Computed values

Crystal  Space group  System  observed  Functional  Remark  Result
vanadium monoselenide  No. 194  +2.4% biaxial strain in the (10-10) plane  unstrained VSe (P63/mmc): volume 16.59 Å³/atom (diffraction)  DFT-r2SCAN  not the ground state  V/N 19.8 Å^3/atom
Fe$_2$AlSe$_2$  No. 139  -  -  PET-OMat-S (machine-learned potential)  -  modulus of rigidity (Hill average) 15.89 GPa; Hill-averaged Young's modulus 42.59 GPa; elastic constant C$_{11}$ 75.27 GPa; elastic constant C$_{12}$ 45.23 GPa; elastic constant C$_{13}$ 23.66 GPa; elastic constant C$_{33}$ 68.03 GPa
TiHf2VO8  C222  +2% biaxial strain in the (100) plane  -  DFT-PBEsol  -  magnetic moment 0.08 Bohr magnetons per atom
LuZn$_4$  No. 139  -  -  PET-OMAD-S (machine-learned potential)  -  ΔH$_f$ -0.21 eV atom⁻¹
ordered GaAs$_{0.5}$Sb$_{0.5}$  No. 39  -  -  DFT-r2SCAN  -  ΔE vs. I$\bar{4}$2d order 2.457 meV/atom
Ti$_3$Ru$_2$Al  No. 123  -  -  DFT-r2SCAN  -  V/N 14.9 Å^3/atom
Cu$_4$CoAl$_5$  No. 123  -  -  rMS-RPBEl  doubtful: it includes the strain energy of another functional's geometry  ΔH$_f$ -0.31 eV atom⁻¹
InSnCrCl$_6$  No. 143  -  -  N12  -  largest single-site spin moment (m$_{max}$) 2.783 μ_B
HfMgTi$_2$P$_2$  No. 107  -  -  revTPSS  -  calculated band-gap energy 0.00 eV
WPtCu  No. 107  -  -  r2SCAN+rVV10  -  ΔH$_f$ 0.09 eV atom⁻¹
GaAlPAs  No. 156  +3% biaxial strain in the (0001) plane  -  WC  -  calculated band-gap energy 0.70 eV
Cu2InGaTe4  I-42m  -  -  PET-OMat-S (machine-learned potential)  -  V/N 29.6 Å^3/atom
C$_4$H$_{16}$Cl$_4$FeN$_2$  No. 14  at 1 GPa  -  DFT (LDA)  -  magnetic moment 0.15 Bohr magnetons per atom
Ta$_2$MoCrN$_4$  No. 187  -  -  DFT-PBEsol  -  V/N 9.7 Å^3/atom
YBO$_2$Se  No. 36  +2.4% uniaxial strain along [010], other dimensions held  unstrained YBO2Se (Cmc21): band gap 3.45 eV (optical)  DFT-HSE06  -  calculated band-gap energy 3.43 eV
NaAu$_3$ZrSe$_2$S$_2$  No. 35  -  -  AM05  -  median optical transition energy 3.459 eV